Calculated properties

GGA-PBEsol run on CdZr2 (I4/mmm) finished: energy of formation = -0.1 eV per atom
MACE-MPA-0 (machine-learned potential) run on Zn2CuAg (P4/mmm), under uniaxial strain of +3% in the [110] direction finished: volume = 15 Å³ per atom
revTPSS run on HfAl2BaO6 (I-42m) finished: energy of formation = -3.0 eV per atom
GW (G0W0 from PBE) run on chlorargyrite (silver monochloride), biaxial ε_∥ = -2%, (111) plane finished: computed band gap = 2.3 eV [experiment: unstrained AgCl (Fm-3m): band gap 3.0 eV]
PET-OMat-S (machine-learned potential) run on Bi2In2Ag3Co3 (Pmm2) finished: volume = 20 Å³ per atom
GGA-PBEsol run on Cd3Au (Pm-3m) finished: volume = 19 Å³ per atom [experiment: Cd3Au (P63cm): volume 20.38 Å³/atom (diffraction)]
GGA-PBEsol run on NiPt2Fe (Cmmm), biaxial ε_∥ = +1%, (001) plane finished: net moment = 0.0 μB per atom
HSE06 hybrid DFT run on rhombohedral double perovskite TaBiBa2O6 finished: computed smallest direct gap = 3.688 eV [experiment: TaBiBa2O6 (R-3): band gap 3.2 eV (film, 40 nm, optical absorption)]